Formula; Symmetry; System; Functional; Remark; Result; measured
delta-HfN; -; -; rev-vdW-DF2; -; volume 12 Å³/atom; volume 11.53 Å³/atom (diffraction)
Ni2MnFe; P-6m2; 2/2 superlattice; WC; -; "electronic density of states near the Fermi level (within about 0.4 eV) 1.280 states/eV per atom; spin polarization around the Fermi energy -11.74 %; largest local magnetic moment (spin contribution) 2.360 Bohr magnetons"; -
ordered Cd0.5Zn0.5Se0.5Te0.25S0.25; P3m1; 1/1 superlattice; DFT (PBE); -; directional harmonic mean hole mass ⟨1/mh*⟩⁻¹ 0.210 m₀; -
VFe2Al; Fm-3m; -; DFT (PBE); -; electronic density of states near the Fermi level (within about 0.4 eV) 0.296 states/eV per atom; -
ordered MnNiSe0.5S0.5Te; P3m1; 1/1 superlattice; revTPSS; doubtful; "electronic density of states near the Fermi level (within about 0.4 eV) 0.417 states/eV per atom; spin polarization around the Fermi energy 39.10 %; largest local magnetic moment (spin contribution) 3.915 Bohr magnetons"; -
PtNiSe2; -; ultrathin sheet, bilayer, 0° twist, Se atop Ni; PBE+D3(BJ); -; "electronic density of states near the Fermi level (within about 0.2 eV) 0.628 states/eV per atom; adhesion energy between the two layers 0.629 J m⁻²"; -
Li2CuHgSb2; P3m1; 4 + 4 superlattice; DFT (PBEsol); -; ΔEf -0.3 eV atom⁻¹; -
Li2VSe2; Fmm2; -; DFT (PBEsol); -; net magnetic moment μ 0.6 μB per atom; -
MgCdS2; I-42d; -; GLLB-SC; -; calculated band gap 4.1 eV; -
WSeTe; -; ultrathin sheet, double layer, interlayer rotation 180°, Te at the Se top site; DFT (LDA); doubtful; ionization potential 5.3 eV; -
Li2Al3Ag3; Pmmn; 2/2 superlattice; PET-MAD-S 1.6 (machine-learned potential); -; ΔEf -0.1 eV atom⁻¹; -
W2HfTiO8; Pmmm; 1 + 1 superlattice; DFT (PBE); -; average nearest-neighbor distance around Hf (CN = 6) 2.063 Å; -
MoSeTe; -; sheet, two layers, parallel, Te over Mo; DFT (r2SCAN); doubtful; ionization potential 5.7 eV; -
Pb2FeSe2Te; P3m1; -; PET-OMat-S (machine-learned potential); -; volume 27 Å³/atom; -
MoS2; -; ultrathin sheet, bilayer, one layer rotated by 180°, S at the hollow site; DFT (LDA); -; ionization potential 5.4 eV; -
Mn3Fe3SnGe; P-6m2; 1/1 superlattice; DFT (PBEsol); -; ΔEf 0.0 eV atom⁻¹; -